ScCd$_{4}$ in I4/m, #87 / DFT (PBEsol) / energy of formation: -0.13 eV/atom
cubic perovskite caesium lead iodide / revPBE / energy of formation: -1.08 eV/atom; vs lab value: CsPbI3 (Pnma): formation enthalpy = -538.9 kJ/mol (solution calorimetry in DMSO)
WMoS$_{3}$Te in P2$_{1}$/m, #11 / vdW-DF-C09 / energy of formation: -0.92 eV/atom
PtNi$_{3}$Ge$_{2}$Si$_{2}$ in Pm, #6 / RPBE (remark: doubtful: it includes the strain energy of another functional's geometry) / energy of formation: -0.41 eV/atom
Sn$_{2}$CGe in R3m, #160 / DFT (PBE) / energy of formation: 0.69 eV/atom
BaNbO2S in P4/mmm / DFT-LDA / energy of formation: -2.56 eV/atom
VTiC2 in P4/mmm / PET-MAD-S 1.6 (machine-learned potential) / energy of formation: -0.80 eV/atom
ZrTaCSi in R3m, #160 / DFT-LDA (remark: doubtful: it includes the strain energy of another functional's geometry) / energy of formation: -0.59 eV/atom
H$_{3}$Cu$_{2}$O$_{3}$I in R-3m, #166 / SevenNet-l3i5 (machine-learned potential) / energy of formation: -0.64 eV/atom
AgNSe$_{2}$ in Imm2, #44 / r2SCAN+D3(BJ) / energy of formation: 0.54 eV/atom
magnesium metagermanate in R32, #155 / r2SCAN meta-GGA / energy of formation: -2.34 eV/atom; vs lab value: MgGeO3 (phase not stated): formation enthalpy = -1208.3 kJ/mol (298 K)
normal spinel magnesium gallium oxide / DFT (PBE) / energy of formation: -2.13 eV/atom
MnSnS$_{2}$ in C2/m, #12 / DFT-LDA (remark: doubtful: it includes the strain energy of another functional's geometry) / energy of formation: -0.49 eV/atom
In2PSb in R3m / PET-MAD-S 1.6 (machine-learned potential) / energy of formation: -0.24 eV/atom
Pd$_{2}$Au$_{2}$In$_{3}$Sn in Amm2, #38 / MACE-MPA-0 (machine-learned potential) / energy of formation: -0.33 eV/atom
In$_{4}$Se$_{3}$S in P3m1, #156 / DFT (PBEsol) (remark: doubtful: it includes the strain energy of another functional's geometry) / energy of formation: -0.49 eV/atom
YScN$_{2}$ in Cm, #8 / PET-OMat-S (machine-learned potential) / energy of formation: -1.83 eV/atom
CdSnO3 in C2/m / DFT (PBE) (remark: doubtful: it includes the strain energy of another functional's geometry) / energy of formation: -1.23 eV/atom
rock-salt ZnO in Fm-3m / DFT (PBE) / energy of formation: -1.29 eV/atom; vs lab value: ZnO (hexagonal, P63mc): formation enthalpy = -350.5 kJ/mol (298 K)
CaMoO2S in P4/mmm / DFT (PBEsol) / energy of formation: -1.91 eV/atom
Na5FeO4 in Pmmn / PBE+U / energy of formation: -1.66 eV/atom
Li$_{2}$TaNbO$_{6}$ in R-3, #148 / vdW-DF-C09 / energy of formation: -2.88 eV/atom
TaSi4Ge5 in I-4m2 / SevenNet-0 (machine-learned potential) / energy of formation: 0.20 eV/atom
CuZn3O4 in P3m1 / MACE-MPA-0 (machine-learned potential) / energy of formation: -1.30 eV/atom
Ge$_{2}$Sc$_{2}$O$_{5}$ in P-3m1, #164 / DFT-LDA (remark: doubtful: it includes the strain energy of another functional's geometry) / energy of formation: -2.55 eV/atom
Si$_{5}$Ge$_{4}$Sn in R3m, #160 / DFT (PBE) / energy of formation: 0.07 eV/atom
VWO$_{4}$ in Pmn2$_{1}$, #31 / DFT (PBE) / energy of formation: -2.15 eV/atom
Re$_{2}$STe$_{3}$ in P3m1, #156 / MACE-MPA-0 (machine-learned potential) (remark: doubtful: it includes the strain energy of another functional's geometry) / energy of formation: 0.11 eV/atom
bismuth tetroxide in I4$_{1}$/amd, #141 / WC (remark: doubtful: it includes the strain energy of another functional's geometry) / energy of formation: -0.98 eV/atom
L12 MnPt$_{3}$ / DFT (PBEsol) / energy of formation: -0.29 eV/atom
Pb4SSe2Te in Cm / PET-OMat-S (machine-learned potential) / energy of formation: -0.51 eV/atom
IrPt$_{2}$NiSi$_{4}$ in Pm, #6 / DFT (PBEsol) / energy of formation: -0.72 eV/atom